DFT results

Q: What does r²SCAN give for trigonal barium silicide (-0.8% uniaxial strain along [11-20])?
A: The length of lattice vector a is 4.057 Å, the length of lattice vector c is 5.385 Å, the theoretical density is 4.208 g cm⁻³, the nearest-neighbor distance averaged over all atoms is 2.725 Å, the minimum first-shell distance around Ba is 3.312 Å and the longest Ba–neighbour distance in the first coordination sphere is 3.315 Å.
Experiment gives BaSi2 (high-pressure form, EuGe2 type, P-3m1) a density of 4.26 g/cm³. Experiment gives unstrained BaSi2 (P-3m1) a = 4.047, c = 5.33 Å (diffraction).

Task: estimate the r²SCAN result for Cd2SSe in P-4m2.
Answer: enthalpy of formation -0.8 eV/atom